formula & space group & system & expt. & theory & average volume per atom [A^3/atom] \\
\hline
SnGe$_2$SiO$_8$ & Cmmm & under uniaxial strain of -1.5% in the [100] direction & - & MACE-MPA-0 (machine-learned potential) & 9.8 \\
Cu$_2$InGaO$_4$ & C2/m & under uniaxial strain of -1% in the [001] direction & - & GGA-PBEsol & 12.2 \\
MgTiO3 & Pm-3m & - & MgTiO3 (R-3): volume 10.26 Å³/atom (diffraction) & SevenNet-l3i5 (machine-learned potential) & 11.3 \\
hcp Pb & P6$_3$/mmc & - & volume 29.31 Å³/atom (diffraction) & EAM (force field) & 30.4 \\
VCrP$_8$ & C2 & - & - & GGA-PBEsol & 15.0 \\
LuTiO$_2$S & P4/mmm & - & - & MACE-MPA-0 (machine-learned potential) & 14.3 \\
PdSb$_2$ & Pa$\bar{3}$ & - & volume 22.45 Å³/atom (diffraction) & optB88-vdW & 23.8 \\
CdAs$_2$ & I4$_1$22 & - & - & r2SCAN meta-GGA & 25.5 \\
RuCo$_2$PdSi$_8$ & P4/mmm & - & - & GGA-PBE & 14.2 \\
zinc-blende CdO & - & - & CdO (Fm-3m): volume 12.94 Å³/atom (diffraction) & PET-MAD-S 1.6 (machine-learned potential) & 16.2 \\
MgLa$_2$BiO$_6$ & R$\bar{3}$ & pressurized to 12 GPa & - & GGA-PBEsol & 12.8 \\
C54 TiGe2 & Fddd & -2.25% biaxial strain in the (001) plane & unstrained TiGe2 (Fddd): volume 15.97 Å³/atom (diffraction) & PET-OMat-S (machine-learned potential) & 15.6 \\